First-principles data

When Pt3Hg [Pm-3m] is calculated with DFT-r2SCAN, the lattice constant a is 4.040 angstrom, the ρ is 19.80 g/cc, the average nearest-neighbor distance is 2.856 angstrom and the minimum atomic pair distance r_min is 2.856 angstrom.

We ran DFT-PBE on an aluminum-on-zinc substitution (AlZn) in rhombohedral ZnGePAs [R3m] (doped with 25% aluminum) and found that its electronic density of states near the Fermi level (within about 0.4 eV) is 0.234 states/eV per atom.

When GePbSi2C3Sn [Cm] is calculated with PET-OMAD-S (machine-learned potential), the compression modulus is 122 GPa.

We ran DFT-PBE on cubic SrSi₂(001) surface (9.7 Å slab) and found that its work function Φ is 3.57 eV.

We ran DFT (LDA) on the (001) surface of pyrite-type PtBi2 [Pa-3] (13.4 Å film) and found that its electronic density of states near the Fermi level (within about 0.2 eV) is 0.402 states/eV per atom.

When a (11-20) film of MgSnAs2 (about 9 Å thick (on the ordered crystal's own axes), with P for the outermost As) is calculated with DFT-HSE06, the calculated minimum direct band gap is 1.164 eV.

When the (010) surface of Ta2WCN2 [Amm2] (13.2 Å film) is calculated with DFT-r2SCAN, the electronic density of states near the Fermi level (within about 0.2 eV) is 0.316 states/eV per atom.

When the neutral zirconium self-interstitial (Zrᵢ) in hexagonal ZrWN₂ [P6̄m2] (pure-element reservoirs, 32-atom supercell) is calculated with DFT-PBE (remark: doubtful: it includes the strain energy of another functional's geometry), the formation energy is 5.46 eV.

When Zn substituting for In (site 2 of 2) in ScIn2AlO6 [R3] (12.5% Zn) is calculated with DFT-PBEsol, the largest local magnetic moment (spin contribution) is 0.078 μ_B.

We ran rVV10 on 2H-SnS₂ [P3̄m1] and found that its maximum zone-centre vibrational frequency of the computational cell is 313.4 cm^-1.

We ran DFT-PBEsol on ZrTi4N5 [C2/m] and found that its ΔHf is -1.89 eV/atom.

When the (100) surface of orthorhombic MgSiN2 [Pna21] (8.0 Å film) is calculated with PBE0@PBE, the VBM depth below vacuum is 6.10 eV.

When tetragonal SnSi₂Ge₃ [I4̄m2] is calculated with DFT-PBE (remark: doubtful: it includes the strain energy of another functional's geometry), the ΔHf is 0.09 eV/atom.

We ran LDA+U on a nanosheet of poitevinite (H₂CuSO₅) (layer number N = 1) and found that its E_vac − E_CBM is 6.07 eV.

We ran DFT-r2SCAN on a neutral barium-site vacancy (VBa) in hexagonal BaInBO₃F₂ [P6̄2c] (supercell of 48 atoms) and found that its total magnetization of the cell is 2 μ_B and its largest local magnetic moment (spin contribution) is 0.081 μ_B.

We ran DFT-PBE on cubic VGe₃ [Pm3̄n] and found that its electronic density of states near the Fermi level (within about 0.4 eV) is 0.636 states/eV per atom, its spin polarization P close to the Fermi level is -9.65 % and its largest local magnetic moment (spin contribution) is 1.463 μ_B.

When the (110) surface of L10 FePt [P4/mmm] (7.6 Å film) is calculated with DFT-PBE (remark: doubtful), the spin polarization P close to the Fermi level is -54.64 %.

When KNaLa2Ti4O12 [Imm2] is calculated with MACE-MPA-0 (machine-learned potential), the maximum zone-centre vibrational frequency of the computational cell is 803.2 cm^-1 and the mixing enthalpy with respect to Amm2 KLaTi₂O₆ and Amm2 NaLaTi₂O₆ is 1.189 meV atom⁻¹.

When cubic Ag₃Pd(111) surface [Pm3̄m] (9.4 Å slab) is calculated with DFT-PBE, the work function Φ is 4.58 eV.

As measured, CoSb3 (Im-3) has a = 9.034 Å (skutterudite, powder X-ray diffraction reference card). When CoSb3 [Im-3] is calculated with DFT-r2SCAN, the lattice constant a is 9.051 angstrom.

When orthorhombic InGaAlAs₃ [Imm2] is calculated with RPBE, the harmonic mean of the directional hole effective masses is 0.080 mₑ.

When a bromine-on-selenium substitution (BrSe) in rhombohedral WMoS₃Se [R3m] (at a (0001) biaxial strain of -1.5% (ordered structure's axes), site fraction 1/4) is calculated with DFT (LDA), the calculated widest DOS gap near the Fermi level EF is 0.504 eV and the calculated E_LUMO − E_HOMO is 0.000 eV.

When rhombohedral InBP₂(112̄0) surface [R3m] (5.4 Å slab) is calculated with DFT-PBE, the VBM depth below vacuum is 4.26 eV.

When Li3Bi (Fm-3m) is measured, the band gap is 0.7 eV (thermal gap). When hexagonal Li₃Bi [P6₃/mmc] is calculated with DFT-PBEsol, the calculated bandgap energy is 0.36 eV.